Task: estimate the hybrid DFT (HSE06) result for Mo2SeS3 (Pnma).
Answer: theoretical E_gap 1.55 eV
In the lab, Mo2SeS3 (alloy, P63/mmc) shows an optical gap of 1.79 eV (1 layer, photoluminescence).

Task: estimate the r2SCAN+rVV10 result for tetragonal Bi₄Cu₈O₄S₇ (I4/mmm).
Answer: formation enthalpy -0.60 eV per atom